First-principles data

NaLa2TaO6 [P21/c], -2.4% biaxial strain in the (010) plane, other dimensions held by HSE06 hybrid DFT => calculated minimum vertical band gap 5.855 eV, E(ε) − E(0) 12.64 meV/atom, avg. in-plane stress (+ = tension) -6.504 GPa
silica (SiO2) [P21/c, monoclinic], -1.6% biaxial strain parallel to (001) by optPBE-vdW => calculated minimum vertical band gap 5.606 eV [measured: unstrained SiO2 (P42/mnm): optical gap = 8.75 eV (single crystal, 290 K, optical absorption threshold)]
calcium fluoride (CaF2) [Fm-3m, cubic], +1.5% [110] uniaxial strain, lateral dimensions fixed by HSE06 hybrid DFT => calculated minimum vertical band gap 9.585 eV [measured: unstrained CaF2 (Fm-3m): smallest direct gap = 12.1 eV (far-UV reflectance)]
Na2AgAuTe2 [P-6m2, hexagonal] by r2SCAN+SOC (remark: doubtful: the gap is so narrow that the bands may be crossed or inverted) => calculated minimum vertical band gap 0.166 eV
Ca3Ga2O6 [I4/mmm], at 3 GPa by HSE06 hybrid DFT => calculated minimum vertical band gap 4.297 eV
K2Li2SeTe [P4mm] by mBJ => calculated minimum vertical band gap 4.001 eV
thallium(I) orthovanadate (Tl3VO4) [Imm2, orthorhombic] by MN12-SX => calculated minimum vertical band gap 3.752 eV
Rb2ZnI3Cl [Immm, orthorhombic] by HSE06 hybrid DFT => calculated minimum vertical band gap 2.797 eV